First-principles data

According to PET-OMAD-S (machine-learned potential), Ca5Ga2As6 [Pbam] (+1.2% biaxial strain in the (100) plane) has an atomic volume of 23.6 Å3/atom. When unstrained Ca5Ga2As6 (Pbam) is measured, the volume is 23.90 Å³/atom (diffraction).
According to DFT-PBE, ZnZr2NiIn [Cmmm] has a N(E) within ~0.2 eV of EF of 0.601 states/eV per atom.
At the PET-OMat-S+D3(BJ) (machine-learned potential) level, Mg₇SeTe₆ [R3̄m, #166] (biaxially strained by +2.4% in the (0001) plane) shows a total energy per atom referenced to zero strain of 9.062 meV/atom and a ⟨σ∥⟩ (tension positive) of 2.411 GPa.
At the PET-OMat-S (machine-learned potential) level, Cd₂AsI [R3m, #160] shows an atomic volume of 35.7 Å3/atom.
According to DFT-PBE, NiV₂ [Fm3̄m, #225] (pressurized to 6 GPa) has a N(E) within ~0.2 eV of EF of 1.836 states/eV per atom and an average Fermi velocity of 2.423 10⁵ m/s.
According to DFT-r2SCAN, LaTh [Pm3̄m, #221] has a unit-cell edge length a of 4.090 angstrom, a crystallographic density Dx of 9.002 g cm⁻³ and an avg. NN distance rNN of 3.542 angstrom.
According to r²SCAN+rVV10, NbTaCs₂O₆ [P4/mmm, #123] (remark: doubtful) has a hole effective mass (harmonic mean over directions) of 0.599 m0.
At the DFT-PBE level, Ag₂Se [Cmce, #64] (remark: doubtful: it relaxed to a cell whose proportions differ from the given one's by over 8%) shows a transverse acoustic velocity vT in polycrystalline form of 1.026 km/s and a Debye temperature from elastic constants of 125.2 K. In the lab, Ag2Se (P212121) shows a Debye temperature of 141 K (298 K).
At the PET-OMAD-S+D3(BJ) (machine-learned potential) level, AlB₅N₅P [P3m1, #156] shows a formation energy from the elements of -0.47 eV per atom.
According to DFT-PBEsol, matlockite-type SrFCl [P4/nmm, #129] (+1.5% [100] uniaxial strain) has a hole effective mass (harmonic mean over directions) of 1.489 m0, a total energy per atom referenced to zero strain of 0.808 meV/atom and an axial stress under uniaxial loading (tensile positive) of 1.014 GPa.
At the DFT-PBEsol level, HfSrO₃ [Pm3̄m, #221] (with the lattice vectors of SrRuO₃) shows an avg. NN distance rNN of 2.116 angstrom and a mean bond length between the Hf site and its 6 nearest neighbours of 1.954 angstrom.
At the PBE0@PBE level, AlGaInP₃ [Cm, #8] (biaxially strained by +0.8% in the (100) plane) shows a calculated bandgap of 2.90 eV.
At the PBE+D3(BJ) level, Al₂NP [P6̄m2, #187] shows an atomic volume of 16.0 Å3/atom.
At the DFT-PBE level, cubic TiPbO₃ shows a ν (Hill average) of 0.277, a longitudinal acoustic velocity (polycrystalline average) of 6.052 km/s, a transverse acoustic velocity vT in polycrystalline form of 3.361 km/s and a Debye temperature from elastic constants of 480.0 K. In experiments on TiPbO3 (phase not stated), the Poisson's ratio is 0.2 (approximate, ceramic with TiPbO3 main phase). In experiments on TiPbO3 (P4mm), the Debye temperature is 337 K (polycrystal, calorimetric, specific heat).
According to DFT-PBEsol, In₆P₅Sb [Cm, #8] (-0.5% [100] uniaxial strain) has an atomic volume of 26.7 Å3/atom.
At the CHGNet 0.3.0 (machine-learned potential) level, WC-type VN [P6̄m2, #187] shows a frequency of the lowest Γ-point optical mode (negative values denote imaginary frequencies) of 336.4 1/cm.